We ran GGA-PBEsol on AuPd$_{2}$Ta (R$\bar{3}$m) and found that its V/N is 16 Å³ per atom.
We ran GGA-PBEsol on CdHg2Zn2Se5 (R3m) and found that its V/N is 26 Å³ per atom.
We ran r²SCAN on Sn$_{2}$Pb$_{2}$HgTe$_{5}$ (R3m) and found that its V/N is 33 Å³ per atom.
When Cu3AgAl3 (P1) (P1 order with 50% unlike pairs) is calculated with EAM (force field), the V/N is 15 Å³ per atom.
We ran GGA-PBEsol on Co$_{2}$SeS (P$\bar{3}$m1) and found that its V/N is 13 Å³ per atom.
When C$_{4}$H$_{9}$NO$_{4}$Se (Pc) ((001)-plane biaxial strain: +1.6%) is calculated with PET-OMat-S+D3(BJ) (machine-learned potential), the V/N is 10 Å³ per atom.
When BeZn5S4Te2 (R3) is calculated with HSE, the V/N is 22 Å³ per atom.
When ZnPtLa$_{2}$Mg$_{4}$ (Amm2) is calculated with r²SCAN, the V/N is 24 Å³ per atom.
We ran GGA-PBEsol on Ir$_{3}$La$_{4}$Ge (Pmm2) (external pressure of 3 GPa) and found that its V/N is 23 Å³ per atom.
We ran HSE on Ca$_{2}$Sr$_{2}$SiGe (Imma) ((001)-plane biaxial strain: +3%) and found that its V/N is 33 Å³ per atom.
When Ru$_{5}$Nb$_{3}$Ti$_{2}$ (P4/mmm) is calculated with r²SCAN, the V/N is 15 Å³ per atom.
We ran r²SCAN on MgTiGa2 (P4/mmm) and found that its V/N is 16 Å³ per atom.
We ran GGA-PBEsol on ε1-Cu3Ge (Pmmn) (-1% biaxial strain in the (001) plane) and found that its V/N is 12 Å³ per atom.
We ran r²SCAN on MgBi2O6 (C2/m) and found that its V/N is 14 Å³ per atom.
When VCsCl$_{3}$ (P6$_{3}$/mmc) ((0001)-plane biaxial strain: +0.5%) is calculated with N12 (remark: doubtful: the run may have ended in a false, metastable or unconverged electronic or spin state), the V/N is 27 Å³ per atom. Measurements on unstrained VCsCl3 (P63/mmc) find a volume of 26.79 Å³/atom (diffraction).
When TaW3S4Se4 (Imm2) is calculated with rVV10, the V/N is 20 Å³ per atom.